Computed values

[rSCAN] niobium monocarbide, film, in (001) orientation,, t ≈ 11 Å, outermost Nb atoms replaced with Hf (remark: doubtful): vacuum work function = 3.3 eV
[optB86b-vdW] CuZr2, film, in (001) orientation,, roughly 11 angstroms thick: density of electronic states g(E) within roughly 0.2 eV on either side of the Fermi level = 1.603 states/eV per atom
[PET-MAD-S 1.6 (machine-learned potential)] hexagonal sodium bismuthide (P6_3/mmc): mean atomic volume = 29 Å³ per atom
[DFT-PBEsol] NiPdSi2 (Pmn2_1), neutral interstitial N (N(i)), relative to the pure elements, supercell of 32 atoms: formation energy = 1.5 eV
[DFT-PBEsol] Al2Ga2GeO8 (C2/m), (001) surface plane, thickness t = 7.6 Å: average nearest-neighbor distance = 1.820 angstrom, film thickness (nucleus to nucleus) = 6.919 angstrom, minimum interatomic distance = 1.745 angstrom
[DFT-r2SCAN] BaZrO3 (P63/mmc), N substituting for O (6-fold site), 1 in 18: calculated largest energy gap near the Fermi level = 1.408 eV, calculated energy of the lowest unoccupied state relative to the highest occupied state = 0.526 eV; vs experiment: undoped BaZrO3 (cubic perovskite, Pm-3m): band gap 5.3 eV
[DFT-PBE] SiGe (P-3m1), As substituting for Ge (next to 4 Si), 1 in 16: substitution energy E_sub = 0.5 eV
[PET-OMat-S (machine-learned potential)] Al2Ga5InP6Sb2 (Fmm2): bulk modulus = 64 GPa
[MACE-MPA-0 (machine-learned potential)] Al3InN6Sc2 (P3m1): Voigt–Reuss–Hill shear modulus = 26.12 GPa, E_VRH = 74.21 GPa, elastic stiffness c11 = 255.2 GPa, elastic stiffness c12 = 117.6 GPa, elastic stiffness c13 = 105.5 GPa, elastic stiffness c33 = 240.5 GPa
[HSE06@PBE] lutetium trifluoride (P-3m1): calculated band gap = 9.9 eV
[optB86b-vdW] BiRb3 (P6_3/mmc), (0001) surface plane, thickness t = 11.6 Å: ionization energy = 2.4 eV
[optB88-vdW] Mg2S3SeZn2 (P3m1), (11-20) surface plane, thickness t = 3.9 Å: ionization energy = 6.4 eV
[PET-MAD-S 1.6 (machine-learned potential)] hexagonal tantalum disilicide: mean atomic volume = 14 Å³ per atom; vs experiment: volume 14.47 Å³/atom (diffraction)
[DFT-PBEsol] MgCdZn2O4 (Amm2): E_f = -1.6 eV atom⁻¹
[DFT-PBE] AlGa (R-3m), Sn-for-Ga substitution (SnGa), with 25% tin (remark: doubtful: the k-mesh, or the interpolation on it, may be too coarse): density of electronic states g(E) within roughly 0.4 eV on either side of the Fermi level = 0.406 states/eV per atom
[DFT-PBEsol] CNZr2 (P-6m2), O-for-N substitution (ON), substituted fraction x = 1/8: density of electronic states g(E) within roughly 0.4 eV on either side of the Fermi level = 0.260 states/eV per atom
[rev-vdW-DF2] carbon (R-3m), two-dimensional (2D) nanosheet, 5-layer slab: vacuum work function = 4.5 eV; vs experiment: C (graphene, P63/mmc): work function 4.34 eV (monolayer, film)
[TPSS] SnGe6Si (P3m1): density of electronic states g(E) within roughly 0.4 eV on either side of the Fermi level = 0.072 states/eV per atom
[DFT-PBEsol] In3GaN4 (Pm), Si substituting for Ga, 1 in 4: calculated energy of the lowest unoccupied state relative to the highest occupied state = 0.000 eV
[HSE03] TlPbI3 (Cmcm), (110) surface, 17.5 Å film: calculated minimum vertical band gap = 2.895 eV; vs experiment: bulk TlPbI3 (Cmcm): band gap 2.3 eV
[DFT (LDA)] AgC2KMo2 (P-6m2), neutral C vacancy defect (VC), 24-atom supercell: density of electronic states g(E) within roughly 0.4 eV on either side of the Fermi level = 0.677 states/eV per atom
[DFT-PBEsol] hexagonal chromium disilicide, (0001) surface plane, thickness t = 10.5 Å (remark: doubtful): vacuum work function = 4.3 eV; vs experiment: CrSi2 (C40, P6222): work function 3.9 eV
[DFT (LDA)] Si4TaW (C2/m), neutral Si on the W site (SiW), relative to the pure elements, supercell of 36 atoms (remark: doubtful: it includes the strain energy of another functional's geometry): formation energy = 3.7 eV
[PBE+D3] AuGa2 (Fm-3m): density of electronic states g(E) within roughly 0.2 eV on either side of the Fermi level = 0.325 states/eV per atom, Fermi velocity averaged over the Fermi surface = 11.25 10⁵ m/s
[DFT-PBE] CHfN3Ti3 (R3m), neutral Ti on the Hf site (TiHf), 32-atom supercell: density of electronic states g(E) within roughly 0.4 eV on either side of the Fermi level = 0.372 states/eV per atom
[DFT-PBEsol] S3SeTeZn5 (Imm2), (100) surface plane, thickness t = 3.9 Å: ionization energy = 5.1 eV
[DFT-PBEsol] FeNi3B4 (Pm): cell length a = 3.905 angstrom, unit cell dimension b = 2.965 angstrom, unit cell dimension c = 5.661 angstrom
[DFT-PBE] calcite-type GaBO3 (R-3c): cell length a = 4.626 angstrom, unit cell dimension c = 14.43 angstrom; vs experiment: a = 4.571, c = 14.192 Å (single crystal, 293 K, single-crystal X-ray diffraction)
[DFT-PBEsol] rhombohedral Bi (R-3m), (11-20) surface, 11.3 Å film (remark: doubtful): density of electronic states g(E) within roughly 0.2 eV on either side of the Fermi level = 0.113 states/eV per atom
[PBE+D3(BJ)] In2SSe (R3m), two-dimensional (2D) nanosheet, 1 ML (remark: doubtful): ionization energy = 6.3 eV
[DFT-r2SCAN] Hf3ZrNb4N8 (P-6m2): density of electronic states g(E) within roughly 0.4 eV on either side of the Fermi level = 0.357 states/eV per atom
[DFT-PBEsol] cubic indium(III) nitride, (110) surface plane, thickness t = 7.1 Å: ionization energy = 5.4 eV